First-principles data

Formula	Space group	Method	E_f [eV atom⁻¹]	measured
Li2AlCrO4	R-3m	HSE06	-2.55	-
orthorhombic BaSr3FeO5	Pmmm	r2SCAN+rVV10	-2.67	-
tetragonal LaMnGa3	P4/nmm	r²SCAN	-0.55	-
orthorhombic MnWI5	C222_1	r2SCAN+U+rVV10	-0.40	-
trigonal K2AuAs	P3_121	r²SCAN	-0.59	-
orthorhombic HBrO	Pnma	optB86b-vdW	-0.44	-
NiAs-type TiSb	-	r²SCAN	-0.57	formation enthalpy -127 kJ/mol (give or take 0.025, at 298 K, by direct synthesis calorimetry)
Co3O2(BO3)	Pbam	r2SCAN+U	-1.66	-
orthorhombic Lu2Se3	Pnma	r²SCAN	-2.01	-
Li2AuP	Pnma	HSE06	-0.65	-
inverse perovskite Ca3SnN	-	PBE	-0.80	-
BaSi	Cmcm	r²SCAN	-0.53	formation enthalpy -100.2 kJ/mol (powder, Knudsen effusion vapour pressures)
trigonal Ti6Hg2B	P-3m1	r²SCAN	-0.20	-
Sr2FeRuO6	C2/m	PBE+U	-2.23	-
rhombohedral Cs4HgSb2	R-3m	r2SCAN+rVV10	-0.59	-
triclinic WMoO5Cl2	P-1	r2SCAN+rVV10	-1.92	-
hexagonal CaAgBi	P6_3/mmc	r2SCAN+rVV10	-0.61	-
cubic GdBe2	Fd-3m	r2SCAN+rVV10	0.09	-
EuAlSiN3	Cc	r²SCAN	-1.46	-
monoclinic LaAuSe2	P2/c	PBEsol	-1.16	-
AgBe3BSe5	P1	HSEsol	-0.60	-
monoclinic KMgZr2F11	Cm	r²SCAN	-3.88	-
hexagonal Cs2ThO3	P6_3/mcm	r2SCAN+rVV10	-2.65	-
Mn2CoNi	P4/mmm	r²SCAN	-0.25	-